Calculated properties

- lanthanum yttrium aluminum oxide (LaYAl$_{2}$O$_{6}$) [Pmc2$_{1}$]: HSE06 calculated E$_{g}$ 6.36 eV
- F$_{3}$K$_{3}$O$_{3}$TaTl [I4mm]: DD-r2SCANH with spin-orbit coupling calculated E$_{g}$ 5.36 eV
- intermetallic SrCuIn [Pnma]: r2SCAN calculated E$_{g}$ 0.00 eV
- titanium vanadium tin carbide (Ti$_{7}$V$_{2}$Sn$_{2}$C$_{8}$) [P3m1]: r2SCAN calculated E$_{g}$ 0.00 eV
- Ge$_{3}$O$_{8}$Zn$_{2}$ [P4$_{3}$32]: HSE06 calculated E$_{g}$ 4.58 eV
- AlAs$_{2}$CsLi$_{4}$S [Cmce]: r2SCAN+rVV10 calculated E$_{g}$ 1.67 eV
- thallium cadmium zinc fluoride (Tl$_{2}$CdZnF$_{6}$) [P2/c]: HSE06 calculated E$_{g}$ 3.80 eV
- magnesium nickel thorium nitride (MgNi$_{4}$Th$_{6}$N$_{11}$) [Immm]: HSE06 calculated E$_{g}$ 0.00 eV
- As$_{4}$MoTe$_{4}$W [Pmma]: HSE06 calculated E$_{g}$ 1.04 eV
- 2H-tungsten sulfide selenide: r2SCAN+rVV10 calculated E$_{g}$ 1.06 eV; vs experimental value: WSeS (P3m1): optical gap = 1.9 eV (film, 1 layer, 0 K, photoluminescence)
- Bi$_{4}$Br$_{9}$Ca$_{12}$K$_{3}$Se$_{3}$ [R32]: HSE06 calculated E$_{g}$ 2.31 eV
- InKNa$_{2}$O$_{8}$P$_{2}$ [P$\bar{3}$]: r2SCAN+rVV10 calculated E$_{g}$ 4.50 eV
- thorium osmium phosphide (ThOs$_{2}$P$_{2}$) [P4/nmm]: HSE06 calculated E$_{g}$ 0.00 eV
- MgAlTaWN4 [Pmn21]: r2SCAN calculated E$_{g}$ 0.96 eV
- CsTaF6 [R-3]: r2SCAN+rVV10 calculated E$_{g}$ 7.10 eV
- lutetium aluminum vanadium oxide (Lu$_{3}$Al$_{3}$V$_{2}$O$_{12}$) [Ia$\bar{3}$d]: HSE06 calculated E$_{g}$ 3.19 eV